First-principles data

crystal & symmetry & system & method & remark & result & measured \\
\hline
CuAg2N & #12 & - & DFT-HSE06 & - & density of states within about 0.2 eV of the Fermi energy 0.111 states/eV per atom & - \\
Ga2B2N3As & Imm2 & on the lattice of Al2B2N3As & r2SCAN+rVV10 & - & average nearest-neighbor distance 1.713 Å; average Ga-site bond length (3 nearest neighbors) 1.824 Å & - \\
ordered In0.5Ga0.5BSb2 & #1 & - & MACE-MPA-0 (machine-learned potential) & - & ΔEf 0.26 eV/atom & - \\
HfSn3S8 & #156 & at the lattice parameters of TiSn3S8 & vdW-DF-cx & - & computed direct band gap 1.561 eV & - \\
ordered W0.5Mo0.5IrNi2 & #38 & - & DFT-r2SCAN & - & bulk modulus 293 GPa & - \\
CdZn5Se4Te2 & #157 & (0001) in-plane biaxial strain of +0.8% & DFT-PBEsol & - & computed electronic band gap 0.87 eV & - \\
MoPt2-type VPt2 & - & - & DFT-r2SCAN & - & V/N 14.4 Å^3/atom & volume = 14.39 Å³/atom (diffraction) \\
ZrAu3 & #59 & (010) in-plane biaxial strain of +3% & EAM (force field) & doubtful: it relaxed to a cell whose proportions differ from the given one's by over 8% & total energy per atom referenced to zero strain 14.98 meV atom⁻¹; average in-plane normal stress (+ tensile, − compressive) 4.269 GPa & - \\
MnCr2SnO6 & #146 & - & SCAN0 & - & net magnetization 0.10 Bohr magnetons per atom & - \\
D022-TiNi3 & - & - & PET-OMat-S (machine-learned potential) & - & polycrystalline shear modulus in the Voigt-Reuss-Hill approximation 80.31 GPa; Young's modulus E in the Hill approximation 210.6 GPa; elastic stiffness constant C11 253.8 GPa; elastic stiffness constant C12 152.8 GPa; elastic stiffness constant C13 154.5 GPa; elastic stiffness constant C33 244.1 GPa & - \\
MnFeNi2 & #47 & +3% strain along the [001] axis, no transverse cell relaxation & MEAM (force field) & not the ground state & total energy per atom referenced to zero strain 7.998 meV atom⁻¹; tension-positive uniaxial stress 6.997 GPa & - \\
V2O5 & #15 & at the lattice parameters of Ta2O5 & evGW0@r2SCAN & - & computed direct band gap 3.250 eV & unstrained V2O5 (Pmmn): smallest direct gap = 2.3 eV (powder, diffuse reflectance) \\
Ru2CoAl & P4/mmm & - & DFT-PBEsol & - & lowest zone-centre optic mode frequency (negative when imaginary) 74.24 cm-1 & - \\
Sn3Mn3Se2Te4 & #156 & - & DFT-PBEsol & - & ρ 5.005 g cm⁻³; average nearest-neighbor distance 2.702 Å; a 4.169 Å; cell length c 26.21 Å; average Sn-site bond length (4 nearest neighbors) 3.017 Å & - \\
Sr4AuCu3 & #25 & - & PET-OMat-S (machine-learned potential) & - & V/N 28.8 Å^3/atom & - \\
Ir3Co5 & #25 & - & DFT-PBEsol & - & ρ 15.35 g cm⁻³; average nearest-neighbor distance 2.487 Å; a 2.613 Å; unit-cell edge length b 8.203 Å; cell length c 4.398 Å; average Ir-site bond length (12 nearest neighbors) 2.567 Å & - \\
C14 TaCo2 & - & (10-10) in-plane biaxial strain of +3.6% & PET-OMat-S (machine-learned potential) & - & V/N 13.2 Å^3/atom & unstrained TaCo2 (Fd-3m): volume = 12.59 Å³/atom (diffraction) \\
C23H25NO4 & #2 & - & r2SCAN+D3(BJ) & - & d_max from H to its first coordination shell 1.092 Å & - \\
Ag2CuSn2 & I4mm & - & DFT-HSE06 & - & V/N 20.2 Å^3/atom & - \\
SnPtO4 & Cmmm & - & HSEsol & - & computed direct band gap 1.565 eV; harmonic mean of the directional hole effective masses 1.430 m_e & - \\
V3Mn2ReCo3Pt3 & #2 & - & PBEsol+DMFT & - & maximum long-time d-shell magnetic moment in the paramagnetic phase 1.834 μB; max. d-shell μ_inst 2.626 μB; effective mass enhancement 2.799 & - \\
ZnAl2SnN4 & #121 & - & DFT-r2SCAN & - & ΔEf -0.82 eV/atom & - \\
CrRhAu & #129 & - & rMS-RPBEl & not the ground state; doubtful: it includes the strain energy of another functional's geometry & ΔEf 0.13 eV/atom & - \\
ordered TiGa0.5Al1.5 & #166 & - & DFT-r2SCAN & - & elastic stiffness constant C44 102.1 GPa; νH 0.172; aggregate compressional wave velocity VP 7.691 km s⁻¹; shear sound speed (polycrystalline) 4.843 km s⁻¹; θD from elastic constants 635.0 K & - \\